First-principles data

BiO4Ta (Cm) | r²SCAN-L | volume: 15.3 Å^3/atom [experimental value: BiO4Ta (Pnna): volume = 13.72 Å³/atom (diffraction)]
In3Al2P3As2 (R3m), at 6 GPa | GGA-PBEsol (remark: without LO-TO splitting) | ω_max(Γ): 468 cm^-1
AlGa2N3 (Imm2), biaxial ε_∥ = +2%, (001) plane | PET-OMAD-S (machine-learned potential) | strain energy per atom: 6.785 meV/atom | mean in-plane normal stress in the tension-positive convention: 4.785 GPa
SrK2O2 (C2/m) | r²SCAN+D3(BJ) (remark: doubtful: it relaxed to a cell whose proportions differ from the given one's by over 8%) | volume: 20.4 Å^3/atom
TaNbWMo (F-43m) | GGA-PBEsol | density of states within about 0.2 eV of the Fermi energy: 0.601 states/eV per atom | Fermi-surface average of v_F: 7.779 10⁵ m/s
C6MoNbSi4 (Pmm2) | LDA | density of states within about 0.4 eV of the Fermi energy: 0.304 states/eV per atom
2H-ScCuO2 (P63/mmc), -1% uniaxial strain along [0001] | PET-OMat-S+D3(BJ) (machine-learned potential) | strain energy per atom: 1.241 meV/atom | uniaxial stress (tension positive): -3.142 GPa
Cd3Hg3S4Se2 (P3m1) | TASK | hole effective mass (harmonic mean over directions): 0.303 m₀
O6Sr3V2 (I4/mmm) | PET-OMat-S (machine-learned potential) | min. optical phonon freq. at Γ (imag. as negative): 88.43 cm^-1
Co3Cu2NiPt6 (C2/m) | HSE12 | net magnetization: 0.79 Bohr magnetons per atom
As2GaIn5P2Sb2 (C2) | r²SCAN+rVV10 (remark: doubtful: the gap is so narrow that the bands may be inverted) | hole effective mass (harmonic mean over directions): 0.057 m₀
Al2GaNP2 (P3m1) | mBJ | conduction-band effective mass: 0.27 m₀